Ag<sub>3</sub>Co<sub>5</sub> (Imm2) was studied in EAM (force field), where its incompressibility equals 155 GPa.
Al<sub>8</sub>C<sub>2</sub>S<sub>5</sub>O<sub>3</sub> (P1) was studied in MACE-MPA-0 (machine-learned potential), where its incompressibility equals 82 GPa.
AuZnPt<sub>2</sub> (C2/c) was studied in HSE06, where its incompressibility equals 188 GPa.
LaLuO2Te (I4mm) was studied in HSE06, where its incompressibility equals 80 GPa.
ZnAuPdSc (F-43m) was studied in GGA-PBEsol, where its incompressibility equals 134 GPa.
Within PET-OMat-S (machine-learned potential), GaCo<sub>3</sub>Sc<sub>2</sub> (P6<sub>3</sub>/mmc) is found to have an incompressibility of 125 GPa.
Within HSE06, Mo<sub>5</sub>W<sub>2</sub>C<sub>7</sub> (P-6m2) is found to have an incompressibility of 401 GPa.
PdNaKSe<sub>2</sub> (Cmc2<sub>1</sub>) was studied in PET-OMAD-S (machine-learned potential), where its incompressibility equals 30 GPa.
Within GGA-PBEsol, Ti2PdCu2 (P4/nmm) is found to have an incompressibility of 161 GPa.
Within PET-OMat-S (machine-learned potential), Mg3Sc4Rh (P4/mmm) is found to have an incompressibility of 56 GPa.
Al<sub>4</sub>Cu<sub>3</sub>Co<sub>5</sub>Mn<sub>4</sub> (P-43m) was studied in MACE-MPA-0 (machine-learned potential), where its incompressibility equals 154 GPa.
Within rVV10, PtGeS<sub>2</sub>Se (C2/m) is found to have an incompressibility of 32 GPa.
Fe8Ni (I4/mmm) was studied in GGA-PBEsol, where its incompressibility equals 186 GPa.
Zr<sub>2</sub>HfNbSi<sub>4</sub>Bi<sub>4</sub> (I4mm) was studied in PET-OMAD-S (machine-learned potential), where its incompressibility equals 106 GPa.
Within SevenNet-0 (machine-learned potential), AuPtNb<sub>10</sub> (P-1) is found to have an incompressibility of 182 GPa.
Within HSE06+D3, SbH<sub>4</sub>Br (P4/nmm) (remark: doubtful: the differences between the cells may be largely numerical noise or rounding) is found to have an incompressibility of 17 GPa.
CrSi2 (Fddd) was studied in GGA-PBEsol, where its incompressibility equals 210 GPa. In the lab, CrSi2 (P6222) shows a bulk modulus of 172 GPa (single crystal).
RuRhCr2P4 (Pm) was studied in GGA-PBEsol (remark: not the ground state), where its incompressibility equals 191 GPa.
Al<sub>2</sub>Mg<sub>6</sub>Ba (P4/mmm) was studied in HSE06, where its incompressibility equals 38 GPa.
Within GGA-PBEsol, KFr<sub>2</sub>I<sub>3</sub> (P-3m1) is found to have an incompressibility of 11 GPa.
GdBaO<sub>2</sub> (R-3m) was studied in SevenNet-l3i5 (machine-learned potential), where its incompressibility equals 84 GPa.
ordered Sc<sub>2</sub>Te<sub>0.5</sub>Se<sub>2.5</sub> (C2) was studied in SevenNet-l3i5+D3(BJ) (machine-learned potential), where its incompressibility equals 68 GPa.
Within PET-OMat-S (machine-learned potential), Sn<sub>4</sub>Pd<sub>2</sub>Ir (R-3m) is found to have an incompressibility of 93 GPa.
GaAgPdPt (P4mm) was studied in HSE06, where its incompressibility equals 149 GPa.
SnY<sub>2</sub>C (P6<sub>3</sub>/mmc) was studied in GGA-PBEsol, where its incompressibility equals 84 GPa.
Within PET-OMAD-S+D3(BJ) (machine-learned potential), Cd2Zn3S2Se3 (Imm2) is found to have an incompressibility of 67 GPa.
Zn<sub>2</sub>C<sub>2</sub>P<sub>3</sub>N (Cc) was studied in PET-OMAD-S (machine-learned potential), where its incompressibility equals 30 GPa.
Within SevenNet-0 (machine-learned potential), MoW<sub>2</sub>Ta<sub>3</sub> (Cmmm) is found to have an incompressibility of 244 GPa.
Within MACE-MPA-0 (machine-learned potential), GaRu<sub>3</sub>NiY<sub>4</sub> (Cm) is found to have an incompressibility of 96 GPa.
Ga<sub>5</sub>P<sub>2</sub>As<sub>2</sub>Sb (Cm) was studied in PET-OMAD-S (machine-learned potential), where its incompressibility equals 65 GPa.
yttrium disulfide (P-1) was studied in SevenNet-0+D3(BJ) (machine-learned potential), where its incompressibility equals 71 GPa.
Within PET-OMat-S (machine-learned potential), ZrTaCoSi2 (I-4m2) is found to have an incompressibility of 164 GPa.